DFT results

DFT (r2SCAN) predicts that EuVO4 (europium vanadate) (space group I41/a) (remark: without spin-orbit coupling) has a calculated bandgap energy of 0.5 eV. In experiments on NiAl2O4 (spinel, Fd-3m), the optical gap is 3.34 eV (ceramic, 298 K, UV-Vis absorption). r2SCAN+U predicts that inverse spinel nickel aluminum oxide (space group Imma) has a calculated bandgap energy of 3.0 eV. DFT (r2SCAN) predicts that Mg2Ni9O13 (magnesium nickel oxide) (space group Cm) has a calculated bandgap energy of 0.0 eV. hybrid DFT (HSE06) predicts that TlSe-type In0.5Ga0.5Se has a calculated bandgap energy of 0.1 eV. In the lab, YOF (R-3m) shows a band gap of 7.2 eV (powder). an optimally tuned hybrid with spin-orbit coupling predicts that rhombohedral YOF (space group R-3m) has a calculated bandgap energy of 7.8 eV. G0W0 with spin-orbit coupling predicts that CdGaAlTe4 (cadmium gallium aluminum telluride) (space group I-4) has a calculated bandgap energy of 2.1 eV. an optimally tuned hybrid with spin-orbit coupling predicts that Ba2SrZn2P4 (barium strontium zinc phosphide) (space group C2/m) has a calculated bandgap energy of 0.6 eV. r2SCAN+U predicts that MgNa2GeO4 (space group P2/m) has a calculated bandgap energy of 3.5 eV. G0W0 with spin-orbit coupling predicts that Sb2AsS2 (space group C2/m) has a calculated bandgap energy of 0.6 eV. r2SCAN+rVV10 predicts that In3GaBi4 (space group P-43m) has a calculated bandgap energy of 0.0 eV. hybrid DFT (HSE06) gives cubic spinel zinc indate a calculated bandgap energy of 3.0 eV. In experiments on CsVO3 (Pbcm), the optical gap is 3.37 eV (powder, indirect, Tauc plot). hybrid DFT (HSE06) predicts that CsVO3 (caesium metavanadate) (space group Pbcm) has a calculated bandgap energy of 4.7 eV. DFT (r2SCAN) predicts that Ca3ZnO (calcium zinc oxide) (space group Pm-3m) has a calculated bandgap energy of 0.0 eV. hybrid DFT (HSE06) predicts that CaLuCuS3 (calcium lutetium copper sulfide) (space group Cmcm) has a calculated bandgap energy of 2.3 eV. hybrid DFT (HSE06) predicts that Cu2InAlS4 (copper indium aluminum sulfide) (space group I-4) has a calculated bandgap energy of 2.1 eV. hybrid DFT (HSE06) gives Ca2O2Cl2 (space group C2/m) a calculated bandgap energy of 5.0 eV. hybrid DFT (HSE06) predicts that Zn4BeS5 (space group I-4) has a calculated bandgap energy of 3.9 eV. hybrid DFT (HSE06) gives RaSi7P10 (space group P1) a calculated bandgap energy of 1.4 eV. hybrid DFT (HSE06) predicts that SrLi2SiTe4 (space group I-42m) has a calculated bandgap energy of 1.3 eV. In experiments on CuCrS2 (R3m), the band gap is 0.83 eV (nanostructure, UV-vis-NIR absorption). hybrid DFT (HSE06) gives CuCrS2 (copper chromium disulfide) (space group R3m) a calculated bandgap energy of 1.5 eV. DFT (r2SCAN) gives the La-Ag compound La5Ag3 (space group P4/mmm) a calculated bandgap energy of 0.0 eV. In the lab, BaAl2O4 (P63) shows a band gap of 5.8 eV (approximate). hybrid DFT (HSE06) predicts that BaAl2O4 (barium monoaluminate) (space group P6322) has a calculated bandgap energy of 5.6 eV. hybrid DFT (HSE06) predicts that Ca2MnF6 (calcium manganese fluoride) (space group P-3m1) has a calculated bandgap energy of 6.4 eV. DFT (r2SCAN) predicts that Ca5Si3F (space group I4/mcm) has a calculated bandgap energy of 0.0 eV. hybrid DFT (HSE06) predicts that BiBO3 (space group P21/c) has a calculated bandgap energy of 4.4 eV. DFT (r2SCAN) predicts that Ti4Co4Ge7 (space group I4/mmm) has a calculated bandgap energy of 0.0 eV. Experimentally, Fe3Si (Fm-3m) has a band gap of 0 eV (metallic, no gap). DFT (r2SCAN) gives Fe3Si (space group Fm-3m) a calculated bandgap energy of 0.0 eV. hybrid DFT (HSE06) gives Sc2TeSe2 (space group C2/m) a calculated bandgap energy of 0.7 eV. DFT (r2SCAN) predicts that chalcopyrite lithium aluminum ditelluride has a calculated bandgap energy of 2.8 eV. hybrid DFT (HSE06) gives wurtzite lanthanum mononitride (space group P63mc) a calculated bandgap energy of 2.2 eV. G0W0 with spin-orbit coupling predicts that NaYO2 (space group R-3m) has a calculated bandgap energy of 6.9 eV. DFT (r2SCAN) gives ZrNbC2 (zirconium niobium carbide) (space group R-3m) a calculated bandgap energy of 0.0 eV.